DFT results

In the lab, BaSi2 (orthorhombic, Pnma) shows a highest zone-centre phonon of 486 cm⁻¹ (film, Raman microscopy). barium silicide (BaSi2) (space group P6/mmm) (-2% (11-20) biaxial strain) was studied in HSE06 hybrid DFT (remark: without LO-TO splitting), where its top optical phonon equals 449 cm-1. Within TM, InGa2Si (space group Pmmm) (remark: doubtful: it includes the strain energy of another functional's geometry) is found to have an energy of formation of 0.1 eV/atom. In2Al2SbAs3 (space group Cm) was studied in HSEsol+SOC, where its volume equals 26 Å³/atom. Pt4NbW3 (space group I4/mmm) was studied in HSE06 hybrid DFT, where its calculated band gap equals 0.0 eV. Within r2SCAN meta-GGA, Sr3In2O6 (space group I4/mmm) is found to have a calculated band gap of 1.4 eV. Within PET-OMAD-S (machine-learned potential), Mg3RhCu2 (space group P4/mmm) is found to have an elastic constant C44 of 63.66 GPa, a Poisson's ratio (Hill average) of 0.289, a longitudinal speed of sound in a polycrystal of 4.950 km/s, a transverse speed of sound in a polycrystal of 2.699 km/s and an elastic Debye temperature of 363.9 K. Within r2SCAN+SOC, ZrAuZn4 (space group P6/mmm) (+0.8% (11-20) biaxial strain) is found to have a density of states within about 0.2 eV of the Fermi level of 0.389 states/eV per atom. Within EV93, Rb3TaS2Se2 (space group Fmm2) is found to have a calculated band gap of 2.7 eV. Cu3Au-type ZrIr3 was studied in r2SCAN+rVV10, where its calculated band gap equals 0.0 eV. Within r2SCAN meta-GGA, CsSnH2Br (space group Cm) is found to have a mean electron mass of 0.61 m_e. Within MN15-L, Mg3BN3 (space group P4/mmm) is found to have a mean electron mass of 0.28 m_e. Within DD-RSH-CAM, Ca4Nb2S9 (space group P63/m) is found to have a calculated smallest direct gap of 2.874 eV. Na2BaSrBi2 (space group P-4m2) was studied in PBEsol+D3, where its energy of formation equals -0.7 eV/atom. When InSb (F-43m) is measured, the volume is 33.85 Å³/atom (diffraction). Within r2SCAN+D3(BJ), wurtzite indium monoantimonide is found to have a volume of 35 Å³/atom. Within SCAN+rVV10, MgRh5 (space group R32) is found to have a density of states within about 0.2 eV of the Fermi level of 1.315 states/eV per atom. CuGa3P2Te2 (space group P-4m2) (lattice parameters set to CuIn3P2Te2 values) was studied in HISS, where its calculated smallest direct gap equals 0.869 eV.